DFT results

HSE predicts that zirconium germanate (ZrGeO4) (space group I41/amd) has a formation energy of -2.65 eV/atom.
r²SCAN+SOC predicts that Y5Cu4Al (space group P4/mmm) has a formation energy of -0.28 eV/atom.
MACE-MPA-0 (machine-learned potential) predicts that Sb2RuTiO6 (space group C2/m) has a formation energy of -1.50 eV/atom.
r²SCAN predicts that HfZr2VN4 (space group Cm) has a formation energy of -1.76 eV/atom.
r²SCAN gives LiCa5Ag5Sn (space group Imm2) a formation energy of -0.32 eV/atom.
PET-MAD-S 1.6 (machine-learned potential) gives Ag8In3Sb (space group R3m) a formation energy of 0.07 eV/atom.
SCAN predicts that Sn2TiS3Te3 (space group P3m1) (remark: doubtful: it includes the strain energy of another functional's geometry) has a formation energy of -0.49 eV/atom.
RPA@r²SCAN gives B2 PdIn a formation energy of -0.61 eV/atom. Experimentally, it has a formation enthalpy of -122.8 kJ/mol (powder, 320 K, liquid-tin solution calorimetry).